Computed values

An isolated sheet of TaS$_2$ was studied in DFT (LDA), where its formation energy equals -1.19 eV per atom. Within r2SCAN+rVV10, AgCu$_3$Ni$_2$AlSn (Pmm2) (1 + 1 superlattice) (remark: doubtful: it includes the strain energy of another functional's geometry) is found to have a formation energy of -0.07 eV per atom. Within DFT (LDA), a sheet of InGaSSe (two layers, turned 180°, Se over a hollow) is found to have an ionisation energy of 5.84 eV. Within DFT-PBEsol, cubic ZrN is found to have a cell volume per atom of 11.8 A^3/atom. Measurements on ZrN (Fm-3m) find a volume of 11.99 Å³/atom (diffraction). GaAlBi$_2$ (P3m1) was studied in revPBE+D3(BJ), where its cell volume per atom equals 31.5 A^3/atom. Within PET-MAD-S 1.6 (machine-learned potential), ZrHfGe$_2$ (Pmmm) is found to have a cell volume per atom of 18.7 A^3/atom. Within r2SCAN+D3(BJ), Al2AsPS4Se4 (P-4) (2 + 2 superlattice) (remark: doubtful: it includes the strain energy of another functional's geometry) is found to have a formation energy of -0.53 eV per atom. Within MACE-MPA-0 (machine-learned potential), MgSeO (R3m) is found to have a formation energy of -1.32 eV per atom. CdMnO$_2$ (P3m1) was studied in DFT-HSE06 (remark: not the ground state), where its max. atomic spin moment m$_s$ equals 3.898 Bohr magnetons. Within DFT-PBEsol, Sc$_2$AlGaN$_4$ (Cm) (1 + 1 superlattice) is found to have a cell volume per atom of 10.1 A^3/atom. Within DFT-PBEsol, CeYCu$_4$Si$_2$Ge$_2$ (P4mm) (1 + 1 superlattice) is found to have a D(E) averaged from about 0.4 eV below to about 0.4 eV above E$_F$ of 0.690 states/eV per atom, a spin polarization P close to the Fermi level of 29.16 % and a max. atomic spin moment m$_s$ of 0.326 Bohr magnetons. AlN was studied in RPBE, where its cell volume per atom equals 10.9 A^3/atom. In experiments on it, the volume is 10.43 Å³/atom (diffraction). Within DFT (LDA), an isolated sheet of MnBi$_2$Te$_4$ is found to have a calculated band gap of 0.38 eV. Within DFT-PBE, Y$_2$Au$_2$SnGe (P3m1) (1 + 1 superlattice) is found to have a formation energy of -0.83 eV per atom. Within PBE+D3(BJ), AlVS4 (P2/m) is found to have a mean S–neighbor distance (3 nearest neighbors) of 2.360 Å. Within PBE+D3(BJ), a sheet of Ga2SeS (two layers, parallel, S over a hollow) (remark: doubtful) is found to have an electron affinity χ of 3.76 eV.